DFT results

At the HSE06+D3 level, monoclinic C18H8N4O2 [C2/m] (pressure: 2 GPa) shows a unit-cell parameter a of 10.12 Å, a b of 15.71 Å, a c of 3.617 Å, a density of 1.809 g/cm3, a mean NN distance of 1.198 Å and a minimum first-shell distance around O of 1.227 Å. Measurements on C18H8N4O2 (C2/m) find a = 10.591, b = 16.035, c = 3.802 Å (296 K, X-ray diffraction, on the paper's own axes). At the TASK level, monoclinic CsPH [C2/m] (at the lattice parameters of CsAsH) shows a calculated band gap of 2.2 eV.